{"compound": "monoclinic ZrSnS4", "space_group": "P2/m, monoclinic", "system": "nanosheet, 4 ML", "method": "HSE06", "calculated band gap [eV]": 0.82}
{"compound": "rhombohedral GeS", "space_group": "R3m, rhombohedral", "measured": "GeS (Pnma): band gap = 1.6 eV", "method": "PBEsol", "calculated widest gap near the Fermi level [eV]": 0.235, "calculated gap between filled and empty levels [eV]": 0.235}
{"compound": "Al4P3As", "space_group": "R3m", "system": "neutral P vacancy (site 1 of 3), 32-atom cell, from the pure elements", "method": "MACE-MPA-0 (machine-learned potential)", "formation energy [eV]": 3.58}
{"compound": "hexagonal Y2Sc2Si3(11-20) surface", "space_group": "P-6m2, hexagonal", "system": "d_slab = 9.4 Å", "method": "r²SCAN", "work function [eV]": 3.75}
{"compound": "hexagonal WVS4", "space_group": "P-6m2, hexagonal", "method": "LDA", "density of states within about 0.4 eV of the Fermi level [states/eV per atom]": 0.400, "spin polarisation near the Fermi level [%]": -4.20, "largest spin moment on one atom [μB]": 0.205}
{"compound": "tetragonal FeS", "space_group": "P4/nmm, tetragonal", "system": "nanosheet, 2 ML", "method": "r2SCAN+rVV10", "remark": "doubtful", "work function [eV]": 4.93}
{"compound": "diamond cubic Si", "space_group": "Fd-3m", "system": "neutral F interstitial, 32-atom cell", "method": "PBEsol", "largest shift of a host atom [Å]": 0.582}
{"compound": "alpha-Li3N", "system": "Mn_Li (2-fold site), +1% biaxial strain in the (0001) plane, 1/24 doping", "method": "PBEsol", "lattice constant a [Å]": 3.645, "lattice constant c [Å]": 3.840, "mean distance from the doped site to its 2 nearest neighbours [Å]": 1.880, "change in volume per atom [%]": -0.129}
{"compound": "beta-MgPd3", "space_group": "Pm-3m", "method": "PBE", "calculated band gap [eV]": 0.00}
{"compound": "Ag", "system": "(11-20) thin film, roughly 7 angstroms thick", "method": "PBE", "lattice constant a [Å]": 4.785, "lattice constant b [Å]": 5.091, "mean distance to the nearest neighbour [Å]": 2.835, "height between the outermost atoms [Å]": 5.647}
{"compound": "tetragonal Ba2MnMoO6", "space_group": "I4/mmm, tetragonal", "system": "V_Ba[0], supercell of 30 atoms", "method": "PBE", "net spin moment of the cell [μB]": 13}
{"compound": "trigonal WSSe", "space_group": "P-3m1, trigonal", "system": "nanosheet, 2 ML", "measured": "WSSe (alloy, P63/mmc): optical gap = 1.77 eV (1 layer, micro-photoluminescence peak)", "method": "PBE", "calculated smallest direct gap [eV]": 1.796}
{"compound": "hexagonal TiO2", "space_group": "P6222, hexagonal", "measured": "TiO2 (phase not stated): band gap = 3.03 eV (300 K)", "method": "HSE06", "calculated band gap [eV]": 5.08}
{"compound": "monoclinic CdMnCl4", "space_group": "C2/m, monoclinic", "system": "nanosheet, 1-layer slab", "method": "HSE06", "electron affinity [eV]": 3.33}
{"compound": "trigonal InGa3Se2S2", "space_group": "P3m1, trigonal", "system": "S_Se[0] (site 1 of 2), vs. pure elements, 32 atoms/cell", "method": "LDA", "remark": "doubtful: it includes the strain energy of another functional's geometry", "formation energy [eV]": -0.29}
{"compound": "WC-type NbN", "space_group": "P-6m2", "method": "PBEsol", "density of states within about 0.4 eV of the Fermi level [states/eV per atom]": 0.129}